With PBE, we obtain for a neutral interstitial H atom (H<sub>i</sub>) in rhombohedral TaNbC<sub>2</sub> [R-3m] (28-atom simulation cell) a density of states within about 0.4 eV of the Fermi level of 0.313 states/eV per atom.
Calculations on the cubic germanium monotelluride(100) surface (12.0 Å thick film) with r2SCAN yield an electron affinity of 3.8 eV. As measured, GeTe (R3m) has an electron affinity of 4.2 eV (2e+20 carriers per cm³, from Al-Al2O3-GeTe junction, tunnelling).
Calculations on a neutral Sc vacancy in Sc2CO [R-3m] (28-atom cell, from the pure elements) with r2SCAN yield a formation energy of 7.3 eV.
Calculations on a sheet of AlVTe4 [P2/m] (1 layer) with PBE+D3(BJ) yield a work function of 4.9 eV.
With PBEsol, we obtain for the (100) surface of Li2Sn5 [P4/mbm] (5.1 Å film) a mean distance to the nearest neighbour of 2.908 Å, a distance between the film's outermost nuclei of 2.659 Å and a shortest distance between two atoms of 2.853 Å.
Calculations on orthorhombic Ta<sub>2</sub>VNbO<sub>10</sub> [Amm2] with PBE yield a formation energy of -2.6 eV per atom.
Calculations on triclinic Si<sub>6</sub>C<sub>5</sub>Ge [P1] with PBE yield a density of states within about 0.4 eV of the Fermi level of 0.101 states/eV per atom.
Calculations on OsRuAl4 [C2/m] with WC (remark: doubtful: the gap is so narrow that the bands may be crossed or inverted) yield a calculated smallest direct gap of 0.407 eV.
With PBE, we obtain for a freestanding sheet of W<sub>2</sub>Zr<sub>2</sub>S<sub>6</sub>TeSe a density of states within about 0.4 eV of the Fermi level of 0.514 states/eV per atom.
With PBE+rVV10L, we obtain for the monoclinic GaAl<sub>5</sub>(100) surface [C2/m] (12.0 Å thick film) a work function of 4.2 eV.
With r2SCAN, we obtain for a neutral palladium-site vacancy (V_Pd) in vacancy-ordered double perovskite Cs2I6Pd (36-atom cell, from the pure elements) (remark: doubtful: it includes the strain energy of another functional's geometry) a formation energy of 3.4 eV.
With PBEsol, we obtain for the (001) surface of TaMoO4 [P21/c] (9.9 Å film) (remark: doubtful: it includes the strain energy of another functional's geometry) a surface energy of 1.4 J/m².
Calculations on delafossite CuRhO<sub>2</sub> [R-3m] with LDA yield a calculated widest gap near the Fermi level of 0.686 eV and a calculated gap between filled and empty levels of 0.686 eV. In experiments on CuRhO2 (R-3m), the band gap is 1.9 eV (3-layer polytype, powder, absorption edge in diffuse reflectance).
With LDA, we obtain for the monoclinic Sb<sub>4</sub>S<sub>3</sub>Te<sub>3</sub>(010) surface [C2/m] (8.1 Å thick film) an ionization potential of 5.1 eV.
With PBE, we obtain for a freestanding sheet of SnSb<sub>2</sub>Te<sub>4</sub> a lattice constant a of 4.375 Å, a mean distance to the nearest neighbour of 3.088 Å, a height between the outermost atoms of 11.14 Å and a mean distance from Sn to its 6 nearest neighbours of 3.176 Å.
With PBE, we obtain for hexagonal CaZn<sub>2</sub>Pd<sub>3</sub> [P6/mmm] a calculated band gap of 0.0 eV.
With optB88-vdW, we obtain for tetragonal RuRhCo<sub>2</sub> [P4/mmm] a density of states within about 0.2 eV of the Fermi level of 1.353 states/eV per atom, a mean Fermi velocity of 3.273 10⁵ m/s, a spin polarisation near the Fermi level of -18.65 % and a largest spin moment on one atom of 1.041 μB.
With LDA, we obtain for the rhombohedral InNbSi<sub>2</sub>(11-20) surface [R3m] (5.2 Å thick film) a work function of 4.2 eV.
With WC, we obtain for the monoclinic Ta<sub>3</sub>GeSi<sub>5</sub>(001) surface [C2] (19.8 Å thick film) (remark: doubtful: it includes the strain energy of another functional's geometry) a surface energy of 2.6 J/m².
With RPBE, we obtain for the fcc copper(111) surface (8.4 Å thick film) a work function of 4.6 eV. In the lab, it shows a work function of 4.94 eV (single crystal, (111) face, clean surface).
With SCAN, we obtain for the rock-salt barium selenide(110) surface [Fm-3m] (13.9 Å thick film) (remark: doubtful: it includes the strain energy of another functional's geometry) a surface energy of 0.7 J/m².
Calculations on the orthorhombic PtPd<sub>5</sub>Si<sub>3</sub>(010) surface [Amm2] (22.2 Å thick film) with r2SCAN yield a calculated band gap of 0.0 eV.
With MACE-MPA-0 (machine-learned potential), we obtain for MgCdZn2O4 [Pm] an energy of mixing from CdZnO2 and MgZnO2 in the P3m1 structure of 0.446 meV/atom.
Calculations on the rhombohedral InAlPSb(11-20) surface [R3m] (8.4 Å thick film) with LDA yield a calculated band gap of 0.9 eV.